Formula & Space group & System & expt. & Method & Mean atomic volume [A^3/atom] \\
\hline
LiSrP & P-6m2 & -1.2% biaxial strain in the (11-20) plane & - & AM05 & 22 \\
GeSi2 & P3m1 & - & - & r2SCAN & 21 \\
Cs2SnCl3I & I4mm & - & - & PET-MAD-S 1.6 (machine-learned potential) & 41 \\
Ba3SiSe4O & R3m & - & - & r2SCAN & 31 \\
VRuBi & F-43m & - & - & WC & 19 \\
SnGe2 & C2/m & - & - & SOGGA & 26 \\
Ag2ZrCl6 & R-3 & -2% biaxial strain parallel to (0001) & - & LDA & 22 \\
Nb10CoRh & C2/m & +3% biaxial strain parallel to (100) & - & PET-OMat-S (machine-learned potential) & 18 \\
SnGe3 & R-3m & - & - & SOGGA & 25 \\
InAlP2 & P-4m2 & +3% biaxial strain parallel to (100) & - & GFN1-xTB (tight binding) & 25 \\
Hf2SnS2Se4 & P3m1 & - & - & r²SCAN+D3(BJ) & 25 \\
AuLiIn2O4 & P-6m2 & at a pressure of 4 GPa & - & LDA & 13 \\
Zr6In3CAs2 & Cm & - & - & HSE06 & 21 \\
VPd3Se4 & P-43m & - & - & HSE06 & 25 \\
Cu4Si & Cmmm & - & - & r²SCAN+SOC & 13 \\
RhB2 & Pmmn & - & - & r2SCAN & 9 \\
ZnSnSb2 & I-42d & - & - & HISS & 31 \\
BaAlSiN3 & P2_1 & - & - & PET-MAD-S 1.6 (machine-learned potential) & 13 \\
V4Mo & R-3m & - & - & r²SCAN+SOC & 14 \\
Ta2NbC2Si & I4mm & - & - & r2SCAN & 14 \\
HfMoGe & Pnma & +1% [010] uniaxial strain & - & r2SCAN & 17 \\
BaSrTe2 & P4/mmm & +2% [001] uniaxial strain & - & r2SCAN & 42 \\
HgZn3S3Te & R3m & +1.6% [1-100] uniaxial strain & - & HSE06 & 24 \\
Ni2In3 & P-3m1 & -1.6% [11-20] uniaxial strain & unstrained Ni2In3 (P-3m1): volume 17.65 Å³/atom (diffraction) & LDA & 17 \\
rock-salt HgS & Fm-3m & - & HgS (F-43m): volume 25.05 Å³/atom (diffraction) & rVV10 & 22 \\
Cd3ZnSe4 & Amm2 & - & - & PBEsol & 27 \\
Na2SiSeO6 & R3 & - & - & PET-OMat-S (machine-learned potential) & 11 \\
Ba2BO3Cl & P-3m1 & - & - & TM & 20 \\
FeCd3Se4 & P-42m & - & - & MACE-MPA-0 (machine-learned potential) & 28 \\
CaSn2S3 & I4/mmm & - & - & HISS & 24 \\
BaN2 & C2/c & - & volume 18.39 Å³/atom (295 K, diffraction) & HSE06 & 18 \\
SrPbO2 & Pmc2_1 & - & - & LDA & 17 \\